First-principles data

[HSE12] Cs2FeBrF6 (space group I4/mmm), +2.4% uniaxial strain along [110], other dimensions held: computed energy band gap = 3.74 eV
[HSE] Cs2ZnSi (space group Cmcm): computed energy band gap = 0.97 eV
[DFT-LDA] Cs2HfO3 (space group Cmce): computed energy band gap = 3.26 eV
[HSE] KIrSe2 (space group P-3m1, No. 164), on the lattice of KIrS2: computed energy band gap = 2.12 eV
[HSE] BeZn2SeTe2 (space group P3m1): computed energy band gap = 1.83 eV
[MS1] V6RuCo (space group Pm-3): computed energy band gap = 0.00 eV
[r²SCAN-L] B2 TiPd (space group Pm-3m, No. 221), at 5 GPa: computed energy band gap = 0.00 eV
[HISS] CaIrPd (space group Imma, No. 74), on the lattice of CaIrNi: computed energy band gap = 0.00 eV
[DFT-LDA] r-BN, at 6 GPa: computed energy band gap = 3.73 eV; vs measured: BN (3-layer polytype, R3m) at ambient pressure: optical gap 5.95 eV (8 K, micro-photoluminescence)
[DFT-LDA] TiMoCo6 (space group Fm-3m, No. 225): computed energy band gap = 0.00 eV
[HSE] Zn4Sn2SeTe5 (space group P3m1, No. 156): computed energy band gap = 0.00 eV
[vdW-DF2] TiFe2Al (space group P4/mmm, No. 123): computed energy band gap = 0.00 eV
[r²SCAN] MnPdPt2Ni2 (space group P2/m, No. 10): computed energy band gap = 0.00 eV
[GGA-PBEsol] face-centered cubic Nb: computed energy band gap = 0.00 eV; vs measured: Nb (Im-3m): band gap 0 eV (a metal, no gap)
[HISS] TaV7 (space group I4/mmm, No. 139), at 8 GPa: computed energy band gap = 0.00 eV
[HSE] ZnHgSe2 (space group P21/m, No. 11), on the lattice of ZnHgS2: computed energy band gap = 1.05 eV
[DFT-LDA] TaSe2 (space group Fmm2): computed energy band gap = 0.00 eV; vs measured: TaSe2 (P63/mmc): band gap 0 eV (a metal, no gap)
[LC-ωPBE] CdMgSeTe (space group Pmn21, No. 31): computed energy band gap = 6.58 eV
[GGA-PBEsol] Ti3MoCu3 (space group R3m, No. 160), at 3 GPa: computed energy band gap = 0.00 eV
[AK13] K4LiCuAsP (space group Cm, No. 8): computed energy band gap = 2.43 eV
[revPBE0] Sr5Se4Te (space group I4/m, No. 87): computed energy band gap = 3.68 eV
[r²SCAN] TaWNiAl5 (space group Pmm2, No. 25): computed energy band gap = 0.00 eV
[r²SCAN0] FeC4O4 (space group Ibam, No. 72), -1% uniaxial strain along [100]: computed energy band gap = 4.19 eV
[HSE] MnGa2S4 (space group P-3m1, No. 164) (remark: not the ground state; doubtful): computed energy band gap = 0.96 eV; vs measured: MnGa2S4 (I-4): band gap 3.75 eV (single crystal, along c, spectroscopic ellipsometry)